Ti5Re24 (I-43m): calculated and measured properties

### Band gap
| source | value | notes |
|---|---|---|
| r2SCAN meta-GGA | 0.00 eV | calculated |
| measured | 0 eV | A12, a metal, no gap |

### Volume
| source | value | notes |
|---|---|---|
| r2SCAN meta-GGA | 15.23 Å³/atom | calculated |
| measured | 15.28 Å³/atom | diffraction |

### Lattice constant a
| source | value | notes |
|---|---|---|
| DFT (PBEsol) | 9.554 Å | calculated |
| measured | 9.587 Å | A12 |
| measured | 9.609 Å | χ, αMn type |
| measured | 9.606 Å | diffraction |